tetragonal LaAgTiO4 in P4/nmm, no. 129, at 9 GPa; hybrid DFT (HSE06); calculated band gap Eg: 3.34 eV
orthorhombic Ag2Cu2Al in Imm2, no. 44, [100] axis strained uniaxially by -3%; DFT (LDA); calculated band gap Eg: 0.00 eV
monoclinic ReSnTeS2Se in Cm, no. 8, (010) biaxial strain, ε = -1.5%; hybrid DFT (HSE06); calculated band gap Eg: 0.00 eV
rhombohedral Cs2Rb2HgSb2 in R-3m, no. 166; DFT (r2SCAN); calculated band gap Eg: 1.04 eV
orthorhombic In2Al2As3Sb in Fmm2, no. 42; HSE03; calculated band gap Eg: 1.00 eV
cubic strontium aluminum niobate (Sr2AlNbO6) in Fm-3m, no. 225, (111) biaxial strain, ε = +1.5%; BEEF-vdW; calculated band gap Eg: 3.06 eV
orthorhombic HfPtGe in Pnma, no. 62; sX-LDA; calculated band gap Eg: 0.00 eV
triclinic ordered AlSe0.25S0.75 in P1, no. 1, in the Ga4SeS3 lattice; r2SCAN0; calculated band gap Eg: 2.76 eV
rhombohedral CuIn2Bi in R3m, no. 160, (0001) biaxial strain, ε = +2.4%; hybrid DFT (HSE06); calculated band gap Eg: 0.00 eV
orthorhombic ordered Cd1.5Zn0.5Ag in Cmmm, no. 65; OFR2; calculated band gap Eg: 0.00 eV
cubic palladium diselenide; r2SCAN+SOC; calculated band gap Eg: 0.00 eV [experimental value: PdSe2 (layered pentagonal, Pbca): band gap = 0.49 eV (300 K, photoconductor spectral response)]
La12CoAuIn4 in P-62m; hybrid DFT (HSE06); calculated band gap Eg: 0.00 eV
triclinic C4H5BrClN3 in P-1, no. 2; HISS; calculated band gap Eg: 3.82 eV
VWMoMn in P42/mmc; OFR2; calculated band gap Eg: 0.00 eV
triclinic C10H15N3S8 in P1, no. 1; revTPSS; calculated band gap Eg: 1.67 eV
A15 V3Au in Pm-3n; hybrid DFT (HSE06); calculated band gap Eg: 0.00 eV [experimental value: band gap = 0 eV (A15, a metal, no gap)]